DFT results

We ran G0W0 from r2SCAN (with r2SCAN's spin-orbit coupling added) on tetragonal lithium indate (space group I4_1/amd) and found that its calculated G0W0+SOC direct band gap is 4.57 eV and its calculated difference between the direct and fundamental band gaps (G0W0+SOC) is 0.64 eV. When triclinic P2 Pt1 Si3 (space group P1) is calculated with HSE06, the calculated minimum direct band gap is 1.70 eV and the calculated Eg (with SOC) is 1.00 eV. We ran HSE06 on orthorhombic aluminium arsenate (space group Pbcn) and found that its calculated minimum direct band gap is 2.76 eV. When Sc2Hf3N4 (space group C2/m) is calculated with r²SCAN, the γ (most stable face and termination) is 1.54 J m⁻² and the work function of the most stable termination of the lowest-energy surface is 2.81 eV. When Tl4PbTe3 (I4/mcm) is measured, the band gap is 0.19 eV (tetragonal, single crystal, ellipsometry / UV-vis diffuse reflectance). We ran HSE06 on Tl4PbTe3 (space group I4/mcm) and found that its calculated minimum direct band gap is 0.37 eV and its calculated Eg (with SOC) is 0.08 eV. As measured, UN (Fm-3m) has a bulk modulus of 203 GPa. We ran r²SCAN on UN (space group R-3m) and found that its bulk elastic modulus is 189 GPa. When V3W3B8 (space group Pmm2) is calculated with r²SCAN, the flatness of the Wulff polyhedron is 1.063, the mean specific surface energy of the Wulff polyhedron is 2.65 J m⁻², the formation energy ΔEf for a 5 nm crystallite is -0.420 eV/atom and the sphericity of the Wulff shape is 0.89. When tetragonal Al16 Ge8 Mg7 N32 Sn1 (space group I-42m) is calculated with r2SCANh, the calculated band gap Eg is 1.08 eV. When O_i in beta-magnesium molybdate (space group C2/m) is calculated with the study of a defect (r2SCAN, against HSE06's band edges), the defect formation energy at mid-gap under the most favorable growth conditions is 2.58 eV and the midgap interstitial formation energy E_form relative to the elemental phase is 1.48 eV. We ran G0W0 with the Bethe-Salpeter equation (from r2SCAN) on monoclinic Ca2 Ge3 O8 (space group C2/m) (remark: estimated for the indirect exciton, with the direct one at 5.72 eV) and found that its calculated G0W0+BSE optical gap is 5.39 eV. We ran r2SCAN+rVV10 on tetragonal Al1 In1 Te2 (space group I4/mcm) and found that its mean atomic volume is 30.3 Å3/atom. We ran r2SCAN+rVV10 on hexagonal Bi1 Li1 Na1 (space group P-62m) and found that its bulk elastic modulus is 28 GPa. We ran PBEsol on orthorhombic Co1 Sc1 Si1 (space group Pnma) and found that its average vacancy-set energy is 2.43 eV. We ran r2SCAN+rVV10 on Sr3Al3N5 (space group P-1) and found that its mean atomic volume is 14.5 Å3/atom. We ran HSE06, as a correction to r2SCAN+rVV10 on the (010) surface of monoclinic lithium zinc orthogermanate (space group Pc) and found that its HSE06 ionization potential is 7.59 eV and its HSE06 electron affinity is 2.51 eV. When tetragonal Al1 Cu1 Er2 (space group P4/mmm) is calculated with r2SCAN+rVV10, the bulk elastic modulus is 76 GPa.